Computed values

Compound & Space group & System & Method & Remark & Result & experiment \\
\hline
RhPtAl$_2$ & No. 123 & - & MACE-MPA-0 (machine-learned potential) & - & volume 14.1 Å³ per atom & - \\
NiAs-type vanadium phosphide & - & - & PET-MAD-S 1.6 (machine-learned potential) & - & volume 13.3 Å³ per atom & volume = 13.62 Å³/atom (diffraction) \\
WMoSSe$_3$ & No. 8 & (100) plane strained biaxially by -2.4% & PBE+D3(BJ) & - & volume 18.5 Å³ per atom & - \\
Ba$_2$CrVO$_6$ & No. 225 & - & PBE+U & - & lattice constant a 7.978 Å & - \\
BaSrZr$_2$O$_6$ & No. 63 & under biaxial strain of +1.6% in the (001) plane, other dimensions fixed & MACE-MPA-0 (machine-learned potential) & - & strain-induced change in total energy 7.925 meV per atom; mean in-plane stress (negative in compression) 5.158 GPa & - \\
α-manganese telluride & No. 194 & (0001) plane strained biaxially by -3% & SevenNet-l3i5 (machine-learned potential) & doubtful: it relaxed to a cell whose proportions differ from the given one's by over 8% & volume 22.4 Å³ per atom & unstrained MnTe (P63/mmc): volume = 25.20 Å³/atom (diffraction) \\
W$_3$MoO$_{12}$ & No. 107 & +2% axial strain in the [110] direction & LDA & - & uniaxial normal stress (compression negative) 4.363 GPa & - \\
SiBr$_3$ (hexabromodisilane) & No. 12 & - & rev-vdW-DF2 & - & theoretical energy band gap 3.78 eV & - \\
GeScSb$_3$Te$_7$ & No. 156 & - & r²SCAN & doubtful: it includes the strain energy of another functional's geometry & formation energy from the elements -0.37 eV per atom & - \\
Au$_3$CuSn$_4$ & No. 12 & - & GGA-PBE & - & shortest bond length from Cu to its first coordination sphere 2.644 Å; maximum first-shell bond length around copper 2.863 Å & - \\
WSiC2 & Pmn21 & +2.25% biaxial strain in the (010) plane & r²SCAN & - & DOS within ~0.2 eV of E$_F$ 0.429 states/eV per atom & - \\
MgCd$_2$Zn$_3$O$_6$ & No. 156 & (0001) plane strained biaxially by +2% & LDA & doubtful: the gap is so narrow that the bands may be inverted & average electron effective mass 0.11 m_0 & - \\
WGa$_2$B$_2$ & No. 44 & - & MACE-MPA-0 (machine-learned potential) & - & formation energy from the elements 0.25 eV per atom & - \\
Ba$_3$ZrPbSnO$_9$ & No. 38 & - & GGA-PBE & - & volume 15.3 Å³ per atom & - \\
MgCdZn$_2$S$_4$ & No. 38 & (010) plane strained biaxially by +1.2% & GGA-PBEsol & - & reciprocal of the direction-averaged inverse hole effective mass 0.429 m_0; strain-induced change in total energy 2.074 meV per atom; mean in-plane stress (negative in compression) 1.408 GPa & - \\
Bi2PbTiO6 & Pmm2 & - & MACE-MPA-0 (machine-learned potential) & without LO-TO splitting & maximum zone-center phonon frequency (no LO-TO splitting) 931 1/cm & - \\
NbCr$_2$ZrP$_4$ & No. 6 & under 6 GPa & LAK & - & theoretical energy band gap 0.00 eV & - \\
AgAu$_2$ & No. 71 & (001) plane strained biaxially by -1.5% & PET-OMat-S (machine-learned potential) & - & volume 17.7 Å³ per atom & - \\
Zr$_2$HfO$_6$ & No. 164 & - & r²SCAN & - & calculated density 7.721 g cm⁻³; mean nearest-neighbour distance 2.194 Å; lattice constant a 3.591 Å; c 8.798 Å; average Hf-site bond length (8 nearest neighbors) 2.192 Å & - \\
TaPtTe$_4$ & No. 10 & - & optB88-vdW & - & volume 29.2 Å³ per atom & - \\
RuIr & No. 164 & - & SCAN & - & volume 13.6 Å³ per atom & - \\
Co2NiCu & I4/mmm & - & r²SCAN+rVV10 & doubtful: it includes the strain energy of another functional's geometry & formation energy from the elements 0.10 eV per atom & - \\
SnGe & R3m & +1.6% biaxial strain in the (0001) plane, other dimensions held & GGA-PBEsol & - & mean nearest-neighbour distance 2.621 Å; shortest bond length from Ge to its first coordination sphere 2.478 Å; maximum first-shell bond length around germanium 2.681 Å & - \\
alpha-Sn & Fd-3m & - & GGA-PBEsol & - & volume 34.7 Å³ per atom & volume = 34.19 Å³/atom (diffraction) \\